DFT results

crystal  symmetry  system  method  volume [Å³ per atom]  experiment
LuMn3Rh4  Im-3m  -  r²SCAN  15.1  -
Na3Mo2Br9  Cm  -  r2SCAN+rVV10  28.0  -
NaBiHf2O6  Pc  -  r²SCAN  13.4  -
KNaO  Fddd  -  r²SCAN  17.8  -
NaSe  Amm2  -  r²SCAN  26.0  -
NaLi2TaTe4  P-42m  -  r2SCAN+rVV10  39.9  -
K2Te  P6_3/mmc  -  r²SCAN  37.8  K2Te (Fm-3m): volume 46.50 Å³/atom (diffraction)
CrB3C  Pmn2_1  -  r²SCAN  7.1  -
Ti3Al  P63/mmc  -  PBE  16.7  volume 16.72 Å³/atom (300 K, diffraction)
BiAs2Te3I3  P31m  -  r²SCAN  36.5  -
Ta2Cr3Si  P6_3/mmc  -  r²SCAN  13.6  -
LaOs2B2C  I4/mmm  without spin polarization  r²SCAN  13.2  -
Fe5Rh9Sn5  I-4  -  PBE  15.7  -
ordered K0.5Li0.5F  I-42d  -  HSE06  14.3  -
Sr2PdWO6  P2_1/c  -  r2SCAN+rVV10  13.0  -
natisite-type Li2TiGeO5  -  -  r²SCAN  10.7  -
CsIrF6  R-3  -  r²SCAN  17.6  -
K2Pb2S3  R32  -  r²SCAN  35.2  -
UCoSi2  Cmcm  -  r²SCAN  16.1  -
CoCl2  Pbca  -  PBE  23.1  CoCl2 (R-3m): volume 21.09 Å³/atom (diffraction)
(C2H6O)(Cl2)  P2/c  -  r2SCAN+D4  12.0  -
Ca4BiO(BO3)3  Cm  -  r²SCAN  12.8  -
FeCo2P  I-4  -  PBE  10.9  -
CsHgBr3  Pm-3m  -  r²SCAN  35.1  volume 38.42 Å³/atom (diffraction)
Rb2LiYH6  Fm-3m  -  PBE  17.0  -
KVSe2  R-3m  -  r²SCAN  23.9  -
NaNiInF6  P321  -  r2SCAN+U  13.1  -
K2PtBr5  P4/m  -  r²SCAN  34.5  -
NaPbAsTe3  Cm  -  r2SCAN+rVV10  30.8  -
Ti2MnCo3Sb3  Imm2  -  PBE  17.0  -
H5B7O8  C2  -  PBE  21.3  -
Ba5Sb3  P4/mmm  without spin polarization  r²SCAN  45.2  -